Calculated properties

FeCsBr4 [#62] | r²SCAN+U+rVV10 | V/N: 36.6 Å³/atom [expt.: volume = 36.72 Å³/atom (299 K, diffraction)]
Ra2OI2 [Cm] | r²SCAN+rVV10 | D_calc: 6.34 g/cm3 | cohesive energy: 4.11 eV per atom
InTlK2Te4 [#82] | DFT-HSE06 | net magnetization: 0.00 μB per atom
MnLi2F4 [#3] | a learned potential, which relaxed it where DFT didn't | volume V from ML-potential-only geometry optimization: 10.56 Å³/atom | MLFF formation energy at the MLFF-optimized geometry: -3.055 eV per atom | MLIP hull distance at the MLIP-optimized geometry: 66 meV per atom
TcMnO3 [#146] | r²SCAN+U | maximum on-site magnetic moment: 4.19 μ_B | μ0M: 1.63 T
TlNO2 [#152] | DFT-PBEsol | net magnetization: 0.00 μB per atom
TiCs2S3 [#63], start: r²SCAN | GW (G0W0 from r²SCAN) | computed VBM–CBM gap: 2.71 eV
BiOF [I4mm] | DFT-PBE | D_calc: 8.27 g/cm3 | E_compound − E_competing phases: 48 meV per atom | cohesive energy: 4.02 eV per atom [expt.: BiOF (zavaritskite, P4/nmm): density = 9 g/cm³ (measured specific gravity)]
MnPuH8 [#126] | PET-OMat, harmonic (on a structure that the potential relaxed and DFT didn't) | wavenumber of the lowest-lying q = 0 optical phonon computed with an ML potential (negative for an unstable mode): 61 cm^-1 | highest Γ-point phonon frequency without LO-TO splitting (machine-learning potential): 1892 cm^-1 | lowest phonon frequency at cell-doubling wavevectors from a machine-learning potential (negative if imaginary): 48 cm^-1 | most negative phonon frequency (MLIP, 0 if no imaginary modes): 0 cm^-1 | highest phonon frequency from a machine-learned interatomic potential: 1892 cm^-1 | average vibrational frequency calculated with a machine-learned force field: 894 cm^-1
H3Cl3O2 [#8] | r²SCAN+D4 | V/N: 17.5 Å³/atom
NaLaNiWO6 [P21/m] | r²SCAN+U | swelling with the Na, against the emptied crystal: 3.6 % | mean voltage for removing all the Na: 4.09 V | mean binding energy of the Na: 4.09 eV per atom | energy above rivals with all the Na removed: 91 meV per atom | mean voltage of taking out all its Na: 4.09 V
LaTlF6 [#123] | optB86b-vdW | computed VBM–CBM gap: 0.38 eV
Cs2CdBr2Cl2 [I4/mmm] | DD-r²SCANH with spin-orbit coupling | computed VBM–CBM gap: 5.68 eV
TaAgO3 [#189] | DFT-r2SCAN | D_calc: 7.81 g/cm3 | E_compound − E_competing phases: 26 meV per atom | cohesive energy: 6.08 eV per atom [expt.: TaAgO3 (perovskite type): density = 9.244 g/cm³ (X-ray cell volume)]
Hf3Te2 [#139] | DFT-PBE | net magnetization: 0.00 μB per atom
FeLiK2Cl6 [#14] | r²SCAN+U+rVV10 | ΔEf: -1.72 eV per atom